Simulation summary

TlGeI₃ (Pm3̄m) / GGA-PBEsol / polycrystalline shear modulus in the Voigt-Reuss-Hill approximation: 12.28 GPa / polycrystalline Young's modulus (Hill): 31.33 GPa / C11: 55.38 GPa / C12: 7.31 GPa / C44: 7.55 GPa / ν_H: 0.276
GaAlNP (P3m1) / DFT-LDA (remark: doubtful) / polycrystalline shear modulus in the Voigt-Reuss-Hill approximation: 59.60 GPa / polycrystalline Young's modulus (Hill): 153.7 GPa / C11: 197.3 GPa / C12: 91.37 GPa / C13: 67.96 GPa / C33: 249.3 GPa
In3Ga2P4As (R3m) / GFN1-xTB (tight binding) / polycrystalline shear modulus in the Voigt-Reuss-Hill approximation: 29.40 GPa / polycrystalline Young's modulus (Hill): 77.15 GPa / C11: 108.9 GPa / C12: 47.35 GPa / C13: 44.39 GPa / C33: 127.0 GPa
intermetallic Ag₄CuPdIn₂ (Pmm2) / SevenNet-0 (machine-learned potential) / polycrystalline shear modulus in the Voigt-Reuss-Hill approximation: 16.21 GPa / polycrystalline Young's modulus (Hill): 46.04 GPa / ν_H: 0.420 / longitudinal sound speed in the polycrystalline material: 3.470 km s⁻¹ / transverse sound velocity v_t of the polycrystalline aggregate: 1.290 km s⁻¹ / Debye temperature Θ_D from the average sound velocity: 167.3 K
Cu2CdTiSe4 (I-42m) / SevenNet-l3i5 (machine-learned potential) / polycrystalline shear modulus in the Voigt-Reuss-Hill approximation: 14.23 GPa / polycrystalline Young's modulus (Hill): 39.36 GPa / C11: 68.24 GPa / C12: 51.30 GPa / C13: 49.35 GPa / C33: 68.27 GPa
Mn₂ReCSn (P4/mmm) / MACE-MPA-0 (machine-learned potential) / polycrystalline shear modulus in the Voigt-Reuss-Hill approximation: 63.56 GPa / polycrystalline Young's modulus (Hill): 164.4 GPa / C11: 190.8 GPa / C12: 85.52 GPa / C13: 74.52 GPa / C33: 391.8 GPa
AgAlTe2 (P3m1) / SevenNet-0 (machine-learned potential) / polycrystalline shear modulus in the Voigt-Reuss-Hill approximation: 7.30 GPa / polycrystalline Young's modulus (Hill): 20.60 GPa / C11: 47.06 GPa / C12: 33.22 GPa / C13: 32.50 GPa / C33: 58.46 GPa
ilmenite-type ZnSnO₃ (R3̄) / rigid-ion Morse (force field) / polycrystalline shear modulus in the Voigt-Reuss-Hill approximation: 58.48 GPa / polycrystalline Young's modulus (Hill): 155.1 GPa / C11: 289.8 GPa / C12: 114.1 GPa / C13: 78.77 GPa / C33: 232.1 GPa
CdCoO₂ (cadmium cobalt oxide) (Cmmm) / MACE-MPA-0 (machine-learned potential) / polycrystalline shear modulus in the Voigt-Reuss-Hill approximation: 52.69 GPa / polycrystalline Young's modulus (Hill): 139.7 GPa / ω_max(Γ) of the simulation cell: 505.7 cm-1 / ν_H: 0.325 / longitudinal sound speed in the polycrystalline material: 5.420 km s⁻¹ / transverse sound velocity v_t of the polycrystalline aggregate: 2.758 km s⁻¹
In₆Al₂N₇Sb (Cm) / PET-OMat-S (machine-learned potential) / polycrystalline shear modulus in the Voigt-Reuss-Hill approximation: 35.95 GPa / polycrystalline Young's modulus (Hill): 95.98 GPa
Cu₆AlGe (copper aluminum germanide) (Pmm2) / PET-OMAD-S (machine-learned potential) / polycrystalline shear modulus in the Voigt-Reuss-Hill approximation: 50.43 GPa / polycrystalline Young's modulus (Hill): 134.2 GPa
intermetallic PdCuSn₂ (Pnnm) / SevenNet-0 (machine-learned potential) / polycrystalline shear modulus in the Voigt-Reuss-Hill approximation: 21.12 GPa / polycrystalline Young's modulus (Hill): 59.12 GPa
RbTiOSe (Pmm2) / SevenNet-0 (machine-learned potential) (remark: doubtful: it relaxed to a cell whose proportions differ from the given one's by over 8%) / polycrystalline shear modulus in the Voigt-Reuss-Hill approximation: 10.00 GPa / polycrystalline Young's modulus (Hill): 27.37 GPa / ν_H: 0.368 / longitudinal sound speed in the polycrystalline material: 3.613 km s⁻¹ / transverse sound velocity v_t of the polycrystalline aggregate: 1.649 km s⁻¹ / Debye temperature Θ_D from the average sound velocity: 187.3 K
ordered Cd₀.₂₅Hg₀.₇₅S₀.₅Se₀.₅ (P3m1) / Stillinger-Weber (force field) / polycrystalline shear modulus in the Voigt-Reuss-Hill approximation: 24.36 GPa / polycrystalline Young's modulus (Hill): 64.30 GPa / C11: 94.65 GPa / C12: 44.72 GPa / C13: 39.68 GPa / C33: 97.22 GPa
RuNi₃Si₄ (ruthenium nickel silicide) (Pm) / GFN1-xTB (tight binding) / polycrystalline shear modulus in the Voigt-Reuss-Hill approximation: 41.60 GPa / polycrystalline Young's modulus (Hill): 110.3 GPa / ν_H: 0.325 / longitudinal sound speed in the polycrystalline material: 5.303 km s⁻¹ / transverse sound velocity v_t of the polycrystalline aggregate: 2.699 km s⁻¹ / Debye temperature Θ_D from the average sound velocity: 372.2 K
w-AlN / GGA-PBEsol / polycrystalline shear modulus in the Voigt-Reuss-Hill approximation: 119.2 GPa / polycrystalline Young's modulus (Hill): 298.9 GPa / C11: 379.7 GPa / C12: 137.2 GPa / C13: 107.3 GPa [expt.: shear modulus = 127 GPa (typical polycrystalline ceramic, density 3.23 g/cm3), Young's modulus = 350 GPa (hexagonal, ceramic, approximate), C11 = 411 GPa (wurtzite, single crystal, Brillouin scattering), C12 = 149 GPa (wurtzite, 298 K), C13 = 99 GPa]
intermetallic MoGa₂ (P6₃/mmc) / PET-MAD-S 1.6 (machine-learned potential) / polycrystalline shear modulus in the Voigt-Reuss-Hill approximation: 51.03 GPa / polycrystalline Young's modulus (Hill): 136.2 GPa / C11: 183.3 GPa / C12: 133.8 GPa / C13: 85.15 GPa / C33: 263.6 GPa
ordered In₀.₇₅Ga₀.₁₂₅Al₀.₁₂₅P (Pm) / PET-OMAD-S (machine-learned potential) / polycrystalline shear modulus in the Voigt-Reuss-Hill approximation: 32.62 GPa / polycrystalline Young's modulus (Hill): 84.48 GPa
Cs2PbSnCl6 (P4/mmm) / PET-MAD-S 1.6 (machine-learned potential) / polycrystalline shear modulus in the Voigt-Reuss-Hill approximation: 9.68 GPa / polycrystalline Young's modulus (Hill): 25.65 GPa / C11: 51.41 GPa / C12: 11.03 GPa / C13: 10.71 GPa / C33: 51.81 GPa
CaCd₂ZnO₄ (calcium cadmium zinc oxide) (Pm) / SevenNet-0 (machine-learned potential) / polycrystalline shear modulus in the Voigt-Reuss-Hill approximation: 20.82 GPa / polycrystalline Young's modulus (Hill): 57.89 GPa
zinc-blende GaN (F4̄3m) / GFN1-xTB (tight binding) / polycrystalline shear modulus in the Voigt-Reuss-Hill approximation: 54.43 GPa / polycrystalline Young's modulus (Hill): 137.6 GPa / ΔE relative to the WZ phase: -10.80 meV per atom / ν_H: 0.264 / empirical Vickers hardness estimate: 8.219 GPa / longitudinal sound speed in the polycrystalline material: 5.616 km s⁻¹ [expt.: Knoop hardness = 17.95 GPa (zincblende); GaN (F-43m): Young's modulus = 293 GPa (film, Berkovich nanoindentation); GaN (P63mc): shear modulus = 118 GPa, Poisson's ratio = 0.23 (biaxial strain, survey of literature data, x-ray lattice strain); GaN (wurtzite, P63mc): longitudinal speed of sound = 8 km/s]
S (P3₁21) / PBE+D3(BJ) / polycrystalline shear modulus in the Voigt-Reuss-Hill approximation: 9.31 GPa / polycrystalline Young's modulus (Hill): 23.43 GPa / C11: 13.99 GPa / C12: 5.03 GPa / C13: 10.98 GPa [expt.: S (Fddd): Young's modulus = 19.5 GPa; S (amorphous, glassy): shear modulus = 2.1 GPa (273 K)]
CdBe4SSe4 (Imm2) / GGA-PBEsol / polycrystalline shear modulus in the Voigt-Reuss-Hill approximation: 41.52 GPa / polycrystalline Young's modulus (Hill): 105.3 GPa / ν_H: 0.268 / longitudinal sound speed in the polycrystalline material: 5.377 km s⁻¹ / transverse sound velocity v_t of the polycrystalline aggregate: 3.029 km s⁻¹
Y2TaNbO8 (C2) / MACE-MPA-0 (machine-learned potential) / polycrystalline shear modulus in the Voigt-Reuss-Hill approximation: 62.80 GPa / polycrystalline Young's modulus (Hill): 164.1 GPa / ν_H: 0.307 / longitudinal sound speed in the polycrystalline material: 5.984 km s⁻¹ / transverse sound velocity v_t of the polycrystalline aggregate: 3.160 km s⁻¹ / Debye temperature Θ_D from the average sound velocity: 450.1 K